compound  symmetry  case  functional  remark  result  lab value
YLuSc₂O₆  R3  neutral Sc antisite on the Lu site, 40-atom simulation cell  DD-RSH-CAM  -  calculated widest gap near the Fermi level 7.665 eV; calculated gap between filled and empty levels 7.665 eV  -
LuH₂O₂Cl  P2₁/m  neutral vacant Lu site, 24-atom simulation cell  HSE06 hybrid DFT  -  calculated widest gap near the Fermi level 3.984 eV; calculated gap between filled and empty levels 1.318 eV; net spin moment of the cell 3 μB; largest spin moment on one atom 1.028 μB  -
ScZn₂BiO₆  R3  neutral vacant O site (site 2 of 2), 40-atom simulation cell  HSE06 hybrid DFT  -  calculated widest gap near the Fermi level 1.665 eV; calculated gap between filled and empty levels 1.665 eV  -
Cd₆S₅Se  P2/m  Br substitutional on Se, substituted fraction x = 1/4  HSE06 hybrid DFT  -  calculated widest gap near the Fermi level 0.970 eV; calculated gap between filled and empty levels 0.000 eV  -
scheelite LuVO₄  -  Au substitutional on vanadium, 25% Au doping  HSE06 hybrid DFT  -  calculated widest gap near the Fermi level 2.646 eV; calculated gap between filled and empty levels 2.646 eV  undoped LuVO4 (I41/amd): band gap = 3.76 eV (optical absorption)
Na₄RuH₆  R-3c  Re substitutional on Ru, substituted fraction x = 1/4  GGA-PBEsol  -  calculated widest gap near the Fermi level 1.439 eV; calculated gap between filled and empty levels 0.000 eV  -
Rb₃NiO₂  P4₂/mnm  -  BEEF-vdW  doubtful  calculated widest gap near the Fermi level 0.670 eV  -
beta-Y₂Si₂O₇  -  Ca substitutional on Y, substituted fraction x = 1/6  HSE06 hybrid DFT  -  calculated widest gap near the Fermi level 5.787 eV; calculated gap between filled and empty levels 0.438 eV; net spin moment of the cell 1 μB; largest spin moment on one atom 0.297 μB  -
InGa6P7  R3m  -  SCAN+rVV10  -  calculated widest gap near the Fermi level 1.434 eV; calculated gap between filled and empty levels 1.434 eV  -
Ba3SiO5  I4/mcm  Co substituting for Si, 1 in 4  HSE06 hybrid DFT  doubtful  calculated widest gap near the Fermi level 2.229 eV  -
Cs₂In₂As₂O  C2/m  Te substitutional on As, substituted fraction x = 1/8  rVV10  -  calculated widest gap near the Fermi level 0.642 eV; calculated gap between filled and empty levels 0.000 eV  -
Li2ClBr  I-42d  I substituting for Cl, 1 in 8  evGW0@r2SCAN  -  calculated widest gap near the Fermi level 7.281 eV; calculated gap between filled and empty levels 7.281 eV  -
InVO₄-V  -  Fe substitutional on In, substituted fraction x = 1/4  r2SCAN meta-GGA  -  calculated widest gap near the Fermi level 1.657 eV; calculated gap between filled and empty levels 1.657 eV  -
Cd₃Zn₄Te₇  R3m  neutral vacant Te site (site 6 of 7), 42-atom simulation cell  GGA-PBEsol  -  calculated widest gap near the Fermi level 0.823 eV; calculated gap between filled and empty levels 0.823 eV  -
CsSnF3  Pnma  neutral Cs vacancy, 40-atom cell  HSE06 hybrid DFT  -  calculated widest gap near the Fermi level 4.175 eV; calculated gap between filled and empty levels 0.000 eV  -
SrWO₄  C2/c  Co substitutional on W, substituted fraction x = 1/4  r2SCAN+rVV10  doubtful  calculated widest gap near the Fermi level 1.938 eV  -
Ba₂TlNbO₆  I4/m  In substitutional on Tl, substituted fraction x = 1/4  GGA-PBEsol  -  calculated widest gap near the Fermi level 2.178 eV; calculated gap between filled and empty levels 2.178 eV  -
Al₆P₃As₂Sb  Cm  Be substitutional on Al (site 4 of 6), substituted fraction x = 1/36  OFR2  -  calculated widest gap near the Fermi level 0.904 eV; calculated gap between filled and empty levels 0.000 eV  -
BaCuAsS₄  I-4  neutral vacant As site, 28-atom simulation cell  M11  doubtful  calculated widest gap near the Fermi level 5.291 eV  -
YAgHfS₄  Imma  -  DSH  -  calculated widest gap near the Fermi level 2.066 eV; calculated gap between filled and empty levels 2.066 eV  -
InGaPAs  P2  -  DD-r2SCANH  -  calculated widest gap near the Fermi level 1.190 eV; calculated gap between filled and empty levels 1.190 eV  -
CdZn₃S₃Se  P3m1  -  LAK  -  calculated widest gap near the Fermi level 2.285 eV; calculated gap between filled and empty levels 2.285 eV  -
Ba2Zr3O8  C2/m  neutral O vacancy (site 1 of 3), 26-atom cell  DD-r2SCANH  -  calculated widest gap near the Fermi level 3.675 eV; calculated gap between filled and empty levels 2.572 eV  -
TaNbO₅  P2/m  Cl substitutional on O (site 4 of 6), substituted fraction x = 1/20  MS1  -  calculated widest gap near the Fermi level 1.617 eV; calculated gap between filled and empty levels 0.376 eV  -
Hf₃VO₈  C2/m  neutral vacant O site (site 3 of 3), 36-atom simulation cell  PBE0  doubtful  calculated widest gap near the Fermi level 2.584 eV  -
Ge6TeSe5  Cm  -  r2SCAN meta-GGA  -  calculated widest gap near the Fermi level 0.517 eV; calculated gap between filled and empty levels 0.517 eV  -
BaLu₂O₄  Fd-3m  Hf substitutional on Lu, 12.5% Hf doping  GGA-PBEsol  -  calculated widest gap near the Fermi level 2.762 eV; calculated gap between filled and empty levels 0.000 eV  -
HfPt2S3Se3  P3m1  -  HSE06+D3(BJ)  -  calculated widest gap near the Fermi level 0.817 eV; calculated gap between filled and empty levels 0.817 eV  -
BaTl₂S₂  R-3m  Cd substitutional on Tl, substituted fraction x = 1/14  B1WC  doubtful  calculated widest gap near the Fermi level 0.839 eV  -
Na₅NpO₆  C2/m  -  HSE06 hybrid DFT  -  calculated widest gap near the Fermi level 3.292 eV; calculated gap between filled and empty levels 3.292 eV  -
V₃O₇  Pmmn  -  revM11  doubtful  calculated widest gap near the Fermi level 8.299 eV; calculated gap between filled and empty levels 8.299 eV  -
CuI  -  sheet  HISS  -  calculated widest gap near the Fermi level 3.885 eV; calculated gap between filled and empty levels 3.885 eV  -